First-principles data

At the SevenNet-l3i5 (machine-learned potential) level, CuGaO2 (space group R3m) (biaxially strained by +2.4% in the (10-10) plane, cell otherwise fixed) shows a strain energy E_s of 8.313 meV atom⁻¹ and an average in-plane stress (tensile positive) of 4.104 GPa. At the SCAN level, Pb2SiC (space group Pmm2) (under uniaxial strain of -3.6% in the [001] direction, other dimensions fixed) shows a density of states within about 0.2 eV of the Fermi energy of 0.326 states/eV per atom and a mean magnitude of the group velocity on the Fermi surface of 9.485 10⁵ m/s. At the DFT (r2SCAN) level, La2MgIn9 (space group P-3m1) shows a V/N of 26.4 Å3/atom. At the MEAM (force field) level, Ni2Cu5 (space group R-3m) ((0001) biaxial strain, ε = +1.2%) shows a strain energy E_s of 3.055 meV atom⁻¹ and an average in-plane stress (tensile positive) of 3.410 GPa. According to DFT-PBE, rock-salt PbSe (space group Fm-3m) has a V/N of 30.1 Å3/atom. When it is measured, the volume is 28.67 Å³/atom (298 K, diffraction). At the DFT-PBEsol level, a nanosheet of WHfTe4 (+1.5% in-plane biaxial strain) shows a vacuum work function of 5.16 eV. At the DFT (LDA) level, Hg6PSb (space group P-6m2) (remark: doubtful: it relaxed to a cell whose proportions differ from the given one's by over 8%) shows a formation enthalpy of 0.25 eV per atom. According to PBE+D3, Ge2SiN4 (space group R3m) (biaxially strained by +1.5% in the (0001) plane, cell otherwise fixed) has a harmonic mean of the directional hole effective masses of 0.714 m_e. At the DFT-PBE level, ordered HgSe0.5Te0.5 (space group R3m) shows a softest optical mode frequency at q = 0 (negative if unstable) of 20.10 cm-1. At the DFT-PBE level, ZrMoC2 (space group R-3m) (under uniaxial strain of -3.6% in the [0001] direction, other dimensions fixed) shows a density of states within about 0.2 eV of the Fermi energy of 0.345 states/eV per atom, a mean magnitude of the group velocity on the Fermi surface of 4.851 10⁵ m/s, a strain energy E_s of 25.62 meV atom⁻¹ and a longitudinal stress in uniaxial tension (+) or compression (−) of -19.89 GPa. According to WC, NiCuAl2 (space group P4mm) has a density of states within about 0.2 eV of the Fermi energy of 0.311 states/eV per atom and a mean magnitude of the group velocity on the Fermi surface of 6.778 10⁵ m/s. At the DFT-PBEsol level, ordered Cd0.2Mg0.8O (space group I-4m2) ((001) biaxial strain, ε = -2.4%) shows a strain energy E_s of 4.092 meV atom⁻¹ and an average in-plane stress (tensile positive) of -2.192 GPa. At the PET-OMAD-S (machine-learned potential) level, Cs2PbBrI5 (space group I4mm) shows a formation enthalpy of -1.03 eV per atom. According to PBE0, MnSiN2 (space group Pna2_1) has a magnetic moment per atom of 0.00 μB per atom. At the DFT-PBEsol level, Sr4Sb2O (space group I4/mmm) (lattice fixed to that of Ca4Sb2O) shows an avg. NN distance r_NN of 2.654 Å and a first-shell ⟨d⟩ at the Sr site of 2.454 Å. At the PBE+D3(BJ) level, VSn4S9Se (space group P3m1) (-1.2% biaxial strain in the (0001) plane) shows a V/N of 21.4 Å3/atom. According to DFT (r2SCAN), AuCuSn2 (space group P3m1) (uniaxial strain ε = +2% along [0001]) (remark: doubtful) has a strain energy E_s of 3.576 meV atom⁻¹. According to DFT-PBEsol, Ba3CaTa2O9 (space group P6_3/mmc) has an electron effective mass m* of 0.89 m_e. At the DFT-PBEsol level, Fe (space group I4/mmm) (+6.75% [100]/[001] shear strain) shows a density of states within about 0.4 eV of the Fermi energy of 1.310 states/eV per atom and a largest atomic spin magnetic moment of 1.513 μB. Experimentally, unstrained Fe (γ, Fm-3m) has an ordered moment of 0.7 μB (for Fe, neutron diffraction). According to DFT-PBE, AgFeO2 (space group Cmcm) has a V/N of 12.7 Å3/atom. Experiment gives AgFeO2 (R-3m) a volume of 12.39 Å³/atom (diffraction). According to DFT (LDA), a sheet of NiTe (+2.4% biaxial strain in its plane) has a vacuum work function of 4.53 eV. According to DFT (LDA), ReMoO6 (space group P4/mmm) ((001) biaxial strain, ε = -2%) has a V/N of 12.6 Å3/atom. According to hybrid DFT (HSE06), LaCuS2 (space group P21/c) has a calculated direct gap E_g,dir of 2.212 eV. According to DFT-PBE, a sheet of NbReS4 has a softest optical mode frequency at q = 0 (negative if unstable) of 145.1 cm-1. At the PET-OMat-S (machine-learned potential) level, B2 NbRu shows a formation enthalpy of -0.14 eV per atom. At the DFT-PBEsol level, NbW2Mo2 (space group Fmm2) shows a V/N of 15.9 Å3/atom. At the DFT (r2SCAN) level, MgLiF3 (space group Pm-3m) shows a formation enthalpy of -3.38 eV per atom. According to DFT-PBE, LiCuS (space group P4/nmm) has an E − E(F-43m ordering) of 33.26 meV atom⁻¹. At the AM05 level, B2 CuPd (space group Pm-3m) (biaxially strained by +2% in the (001) plane, cell otherwise fixed) shows a softest optical mode frequency at q = 0 (negative if unstable) of 196.4 cm-1. According to vdW-DF-cx, zincblende GaN (space group F-43m) (remark: doubtful: it includes the strain energy of another functional's geometry) has a relative energy E_rel (reference: P63mc structure) of -251.9 meV atom⁻¹. According to PBE+D3(BJ), Ti2N2ClBr (space group Pmm2) has a shear modulus (VRH average) of 34.75 GPa, a polycrystalline Young's modulus (Hill) of 83.72 GPa and a Poisson's ratio (Hill) of 0.204. At the EAM (force field) level, CoAl3 (space group P4/mmm) (+1.2% uniaxial strain along [100]) shows a softest optical mode frequency at q = 0 (negative if unstable) of 132.9 cm-1.